First-principles data

HfS₄Zr (P-3m1, trigonal), biaxially strained by +4.5% in the (0001) plane, cell otherwise fixed; PBE+D3(BJ); average nearest-neighbour interatomic distance 2.584 angstrom; smallest first-neighbour distance of zirconium 2.590 angstrom; d_max from Zr to its first coordination shell 2.590 angstrom
Cu₆GaPb (Pmm2, orthorhombic); r2SCAN+D3(BJ); theoretical bandgap 0.00 eV
Al₂AuInP₄ (Pmm2, orthorhombic); PBEsol; cell length a 3.890 angstrom; b 7.614 angstrom; lattice constant c 5.835 angstrom; mass per unit volume 4.705 g/cm³; average nearest-neighbour interatomic distance 2.384 angstrom; smallest first-neighbour distance of phosphorus 2.355 angstrom
CoFe₂MnNi₁₂ (R-3m, rhombohedral); PBEsol; mass per unit volume 9.085 g/cm³; average nearest-neighbour interatomic distance 2.453 angstrom; cell length a 4.934 angstrom; lattice constant c 24.19 angstrom; mean bond length between the Co site and its 12 nearest neighbours 2.456 angstrom
AlInN₂ (Cm, monoclinic), under uniaxial strain of -0.75% in the [010] direction; PET-OMat-S (machine-learned potential); cell volume per atom 13.1 A^3/atom
CrTe₄V (Imma, orthorhombic), at 2 GPa; PBEsol; magnetic moment 0.62 μB per atom
FeNi₆Pt (Pmm2, orthorhombic); SCAN; magnetic moment 0.96 μB per atom
alpha-Ti (P6₃/mmc, hexagonal), ε_biax = +0.8% in the (0001) plane; GFN1-xTB (tight binding); cell volume per atom 18.5 A^3/atom [expt.: unstrained Ti (P63/mmc): volume 17.66 Å³/atom (diffraction)]
Ge₇Si (Pmn2₁, orthorhombic); r2SCAN; cell length a 3.976 angstrom; b 13.12 angstrom; lattice constant c 6.872 angstrom; mass per unit volume 4.970 g/cm³; average nearest-neighbour interatomic distance 2.427 angstrom
rock-salt YAs (Fm-3m), -2.25% uniaxial strain along [001]; CHGNet 0.3.0 (machine-learned potential); cell volume per atom 24.5 A^3/atom [expt.: unstrained YAs (Fm-3m): volume 24.21 Å³/atom (diffraction)]
MoN₂Ti (P-3m1, trigonal); PBEsol; cell volume per atom 9.6 A^3/atom
CdS (P63/mmc); PBE+D3(BJ); theoretical bandgap 0.71 eV [expt.: CdS (β): band gap 2.5 eV (single crystal)]